Calculated properties

| formula | space group | system | functional | remark | result | expt. |
|---|---|---|---|---|---|---|
| Cs2TiI3Cl3 | Fmm2, orthorhombic | - | SevenNet-l3i5+D3(BJ) (machine-learned potential) | - | average volume per atom 36 Å3/atom | - |
| LaYRe2CSi2 | Cm, monoclinic | - | SG4 | - | DOS within ~0.2 eV of E_F 0.544 states/eV per atom | - |
| AgZnTe2 | I-42d, tetragonal | uniaxially strained by +1.5% along [110] | DFT-r2SCAN | - | a-axis lattice constant 6.329 Å; lattice constant c 11.89 Å; density 5.975 g/cm³; average nearest-neighbour interatomic distance 2.659 Å; smallest first-neighbour distance of tellurium 2.631 Å; longest Te–neighbour distance in the first coordination sphere 2.743 Å | - |
| InS | P63/mmc, hexagonal | under 4 GPa pressure | DFT (LDA) | - | average volume per atom 23 Å3/atom | InS (Pnnm) at ambient pressure: volume 23.29 Å³/atom (diffraction) |
| Pd2SbTe3 | P-3m1, trigonal | - | PET-OMat-S (machine-learned potential) | - | C44 26.47 GPa; VRH Poisson's ratio 0.316; v_L (polycrystal) 3.244 km/s; transverse acoustic velocity v_T in polycrystalline form 1.684 km/s; elastic-constant Debye temperature T_D 191.8 K | - |
| M'-type ErTaO4 | - | same cell size and shape as ScTaO4 | DFT-PBEsol | - | theoretical E_gap 0.6 eV | - |
| CrPb | P213, cubic | - | v2-sregTM | not the ground state | net spin moment 1.8 Bohr magnetons per atom | - |
| PbSrTi2O6 | I-42m, tetragonal | under 4 GPa pressure | evGW0@r²SCAN | - | theoretical E_gap 3.7 eV | Pb0.5Sr0.5TiO3 (alloy): optical gap 3.55 eV (film) |